Simulation summary

| Compound | Space group | Functional | Remark | Formation energy [eV per atom] | measured |
|---|---|---|---|---|---|
| MgNb2O6 | Cmmm | PBEsol | doubtful: it includes the strain energy of another functional's geometry | -2.74 | MgNb2O6 (Pbcn): formation enthalpy = -2576 kJ/mol, or -2.966 eV/atom (powder, DSC heat of reaction of MgO with Nb2O5) |
| NiB3C | P2_1/c | PBE | - | 0.18 | - |
| MnBaSb | Pnma | PBE | - | -0.34 | - |
| HgCd3S4 | Cmmm | PET-OMat-S (machine-learned potential) | - | -0.37 | - |